Mg3ZnO4 (space group Pm-3m) | HSE06 | theoretical minimum direct band gap 5.29 eV | volumetric mass density 4.46 g/cm^3 | decomposition energy (negative if stable) 30 meV per atom
AgHg₂AlSe₄ (space group I4̄) | HSE06 | theoretical minimum direct band gap 0.89 eV | volumetric mass density 6.54 g/cm^3 | decomposition energy (negative if stable) 12 meV per atom
K₂ZrV₂O₈ (space group P3̄m1), no spin | r2SCAN+U | theoretical minimum direct band gap 3.53 eV
orthorhombic bismuth orthotantalate | HSE06 | theoretical minimum direct band gap 4.49 eV | theoretical E_gap with SO coupling 4.18 eV; vs observed: BiTaO4 (P-1): band gap = 2.77 eV (powder, UV-visible diffuse reflectance); BiTaO4 (phase not stated): band gap = 2.7 eV
Bi₃In₅Se₁₂ (space group Ia3̄d) | HSE06+D3 | theoretical minimum direct band gap 2.05 eV | theoretical E_gap with SO coupling 1.54 eV | volumetric mass density 6.64 g/cm^3 | decomposition energy (negative if stable) 84 meV per atom
BaLaAlO₄ (space group P2₁2₁2₁) | HSE06 | theoretical minimum direct band gap 6.07 eV
Ga₄GeSb₂Te (space group I4̄2m) | HSE06+D3 | theoretical minimum direct band gap 1.07 eV | theoretical E_gap with SO coupling 0.74 eV | volumetric mass density 5.63 g/cm^3 | decomposition energy (negative if stable) 7 meV per atom
Li₄TiO₄ (lithium orthotitanate) (space group Cmcm) | r2SCAN | theoretical minimum direct band gap 5.20 eV
HoScO3 (space group Pnma) | r2SCAN (remark: 4f levels left out) | theoretical minimum direct band gap 5.12 eV; vs observed: HoScO3 (Pnma): optical gap = 5.95 eV (extrapolated as a direct gap, at an unstated temperature, by spectroscopic ellipsometry, on a film)
SrZn₂O₃ (space group Immm) | PBE0 | theoretical minimum direct band gap 4.33 eV | volumetric mass density 5.97 g/cm^3 | decomposition energy (negative if stable) 45 meV per atom
KOsF₆ (potassium hexafluoroosmate(V)) (space group R3̄) | HSE06 | theoretical minimum direct band gap 3.81 eV | theoretical E_gap with SO coupling 3.37 eV
AcN (actinium mononitride) (space group P6₃mc) | HSE06 | theoretical minimum direct band gap 1.56 eV
Na₃YSi₆O₁₅ (space group C2/m) | HSE06 | theoretical minimum direct band gap 6.58 eV | theoretical E_gap with SO coupling 6.51 eV
Cu₂SiTe₃ (space group Cc) | HSE06 | theoretical minimum direct band gap 1.00 eV
Ca₂OS (space group Pmmn) | HSE06 | theoretical minimum direct band gap 3.57 eV | volumetric mass density 2.77 g/cm^3 | decomposition energy (negative if stable) 79 meV per atom
Ca₄CdS₅ (space group R3m) | HSE06 | theoretical minimum direct band gap 3.04 eV